Computed values

With PET-MAD-S 1.6 (machine-learned potential), we obtain for wurtzite ZnO in P63mc (+1% uniaxial strain along [11-20]) (remark: without LO-TO splitting) an ω_max(Γ) of 542 cm⁻¹. When unstrained ZnO (P63mc) is measured, the highest zone-centre phonon is 551.7 cm⁻¹ (single crystal, 10 K, inelastic neutron scattering). With MEAM (force field), we obtain for hcp Ni in P63/mmc (-0.8% uniaxial strain along [1-100]) (remark: without LO-TO splitting) an ω_max(Γ) of 309 cm⁻¹. With DFT-r2SCAN, we obtain for ThRh2Si2 (thorium rhodium silicide) in #139 (ε_biax = +2.4% in the (100) plane) (remark: without LO-TO splitting) an ω_max(Γ) of 357 cm⁻¹. Calculations on InScN2 (indium scandium nitride) in #156 (lattice fixed to that of InGaN2) with PET-OMAD-S (machine-learned potential) (remark: without LO-TO splitting) yield an ω_max(Γ) of 654 cm⁻¹. Calculations on CdHg5S6 (cadmium mercury sulfide) in #6 with Stillinger-Weber (force field) (remark: without LO-TO splitting) yield an ω_max(Γ) of 359 cm⁻¹. Calculations on Al3InP4 (aluminum indium phosphide) in #215 (ε_biax = +1% in the (001) plane) with DFT-PBEsol (remark: without LO-TO splitting) yield an ω_max(Γ) of 418 cm⁻¹. Calculations on Y4Sb2Se3 in #215 with PET-OMat-S+D3(BJ) (machine-learned potential) (remark: without LO-TO splitting) yield an ω_max(Γ) of 218 cm⁻¹. With DFT-PBE, we obtain for CoCO3 in #167 (lattice fixed to that of MnCO3) (remark: without LO-TO splitting) an ω_max(Γ) of 1296 cm⁻¹. With SevenNet-0 (machine-learned potential), we obtain for HfGe2SiO8 in Pmmm (remark: without LO-TO splitting) an ω_max(Γ) of 899 cm⁻¹. With SCAN, we obtain for YAlN2 (yttrium aluminum nitride) in #123 (lattice fixed to that of ScAlN2) (remark: without LO-TO splitting) an ω_max(Γ) of 790 cm⁻¹. Calculations on In2Sb2Se3Te3 in #8 with SevenNet-0+D3(BJ) (machine-learned potential) (remark: without LO-TO splitting) yield an ω_max(Γ) of 174 cm⁻¹. With r²SCAN+D3(BJ), we obtain for beta-MgCl2 ((0001)-plane biaxial strain: +1.5%, cell clamped out of plane) (remark: without LO-TO splitting) an ω_max(Γ) of 339 cm⁻¹.